| Crystal | Space group | Case | Theory | Result | measured |
|---|---|---|---|---|---|
| GaBPSb | Cm | Sn substituting for Sb (site 3 of 3), 1 in 6 | HSE | density of states within about 0.4 eV of the Fermi energy 0.073 states/eV per atom | - |
| orthorhombic TiCo3Al2 | Cmmm, no. 65 | - | r²SCAN | density of states within about 0.4 eV of the Fermi energy 0.382 states/eV per atom; spin polarisation near the Fermi level 50.91 %; maximum atom-resolved spin moment 0.708 Bohr magnetons | - |
| Pt2Ni | I41/amd | (001) surface, 22.8 Å film | MS-B86bl | density of states within about 0.2 eV of the Fermi energy 1.578 states/eV per atom; spin polarisation near the Fermi level -14.11 %; maximum atom-resolved spin moment 0.994 Bohr magnetons | - |
| (010) double perovskite La2CoPtO6 surface | - | 11.6 Å thick film | HISS | ionization potential (IP) 6.24 eV | - |
| (110) cubic MgPtIn surface | F-43m, no. 216 | 8.9 Å thick film | r²SCAN | density of states within about 0.2 eV of the Fermi energy 0.409 states/eV per atom | - |
| (010) monoclinic ordered In0.6Al0.4P0.2Sb0.8 surface | Cm, no. 8 | 8.8 Å thick film | GGA-PBEsol | surface energy per unit area 0.48 J/m2 | - |
| Ba2IrBiN | P4/mmm | Ru substituting for Ir, 1 in 6 | r²SCAN | a 6.158 Å; lattice parameter c 3.730 Å; avg. dopant–NN distance (2 neighbors) 1.871 Å; ΔV/V (per-atom volumes) -0.162 % | - |
| tetragonal Ga2Te5 | I4/m, no. 87 | point defect Hg_Ga, 1 out of 16 | WC | calculated widest gap in the density of states around EF 1.013 eV; calculated electronic gap between occupied and empty levels 0.000 eV | Ga2Te5 (I4/m): smallest direct gap = 1.36 eV (film, optical absorption corrected for scattering) |